DFT results

Q: What does PBEsol give for wurtzite ZnTe (P63mc)?
A: The calculated lowest direct band-gap energy E<sub>dir</sub> is 1.266 eV.
As measured, ZnTe (P63mc) has a band gap of 2.3 eV (nanostructure, micro-photoluminescence of single nanowires at room temperature).

Task: estimate the PBEsol result for hexagonal Sr<sub>2</sub>NiCuSb<sub>2</sub> (P-6m2).
Answer: elastic constant C<sub>33</sub> 73.03 GPa, elastic constant C<sub>44</sub> 31.22 GPa, Poisson's ratio ν<sub>H</sub> in the Hill approximation 0.277, v<sub>L</sub> (polycrystal) 4.069 km s⁻¹, transverse acoustic velocity v<sub>T</sub> in polycrystalline form 2.261 km s⁻¹ and θ<sub>D</sub> from elastic constants 256.8 K

Q: What does PET-OMat-S (machine-learned potential) give for Ga5P2As3 (I-4m2) (remark: without LO-TO splitting)?
A: The highest phonon wavenumber at q = 0 (without LO–TO splitting) is 346 1/cm.

Q: What does r2SCAN give for tetragonal ordered Cs<sub>0.25</sub>K<sub>0.25</sub>Rb<sub>0.5</sub>MgP (I4mm)?
A: The lattice constant a is 6.352 Å, the c is 16.10 Å, the ρ<sub>calc</sub> is 2.885 g/cm3, the mean nearest-neighbour distance is 2.918 Å, the smallest first-neighbour distance of rubidium is 3.491 Å and the d<sub>max</sub> from Rb to its first coordination shell is 4.492 Å.

Task: estimate the r2SCAN result for monoclinic ordered Mg<sub>0.5</sub>Hg<sub>0.5</sub>PbTe<sub>2</sub> (Pm).
Answer: calculated lowest direct band-gap energy E<sub>dir</sub> 0.820 eV

Task: estimate the OFR2 result for orthorhombic YRuIr (Imma) (-3% (001) biaxial strain).
Answer: near-Fermi-level density of states (DOS, window half-width ≈ 0.2 eV) 0.921 states/eV per atom

Task: estimate the PBEsol result for cubic Hf<sub>4</sub>O (Pm-3m).
Answer: near-Fermi-level density of states (DOS, window half-width ≈ 0.2 eV) 0.705 states/eV per atom, polycrystalline shear modulus in the Voigt-Reuss-Hill approximation 85.52 GPa, VRH-averaged elastic modulus E 215.5 GPa, elastic constant C<sub>11</sub> 239.1 GPa, elastic constant C<sub>12</sub> 104.8 GPa and elastic constant C<sub>44</sub> 100.6 GPa

Q: What does PBEsol give for hexagonal LaCu<sub>2</sub>Ga<sub>3</sub> (P6/mmm)?
A: The lowest optical phonon frequency at Γ (imaginary shown as negative) is 78.93 1/cm, the phonon contribution to the basal-plane electrical resistivity at 300 K is 16.71 μΩ·cm, the 300 K lattice-scattering resistivity along c is 15.61 μΩ·cm, the dimensionless electron–phonon coupling λ<sub>el</sub>-ph is 0.354 and the mean free path of electrons at 300 K is 9.487 nm.

Q: What does LDA give for monoclinic AuBiO<sub>2</sub> (P2<sub>1</sub>/m)?
A: The calculated E<sub>g</sub> is 0.7 eV.

Q: What does LDA give for NaCl-type scandium monosulfide?
A: The volume per atom is 17 Å³/atom.
In the lab, ScS (Fm-3m) shows a volume of 17.23 Å³/atom (diffraction).

Q: What does PET-OMAD-S (machine-learned potential) give for monoclinic Li<sub>6</sub>H<sub>5</sub>F (C2/m)?
A: The polycrystalline shear modulus in the Voigt-Reuss-Hill approximation is 44.04 GPa, the VRH-averaged elastic modulus E is 101.2 GPa, the max. Γ phonon freq. (computed cell) is 1045 1/cm, the mixing enthalpy with respect to Fm-3m LiF and Fm-3m LiH is 12.48 meV per atom, the Poisson's ratio ν<sub>H</sub> in the Hill approximation is 0.149 and the v<sub>L</sub> (polycrystal) is 9.645 km s⁻¹.

Task: estimate the PET-MAD-S 1.6 (machine-learned potential) result for La3AlO (Pm-3m) (+2.25% shear strain between [110] and [001]).
Answer: strain energy per atom 1.646 meV per atom and shear stress 0.912 GPa

Q: What does PBEsol give for tetragonal MgHfZn (P4/nmm)?
A: The calculated E<sub>g</sub> is 0.0 eV.

Q: What does HSE12s give for Ti4CuAl3 (P4/mmm)?
A: The calculated E<sub>g</sub> is 0.0 eV.

Q: What does r²SCAN+D3(BJ) give for monoclinic ordered CsRb<sub>0.5</sub>K<sub>0.5</sub>ClF (P2/m)?
A: The effective mass of electrons is 0.46 m_0.

Task: estimate the HSE06 result for W8Al3C (P422).
Answer: ΔE<sub>f</sub> 0.3 eV atom⁻¹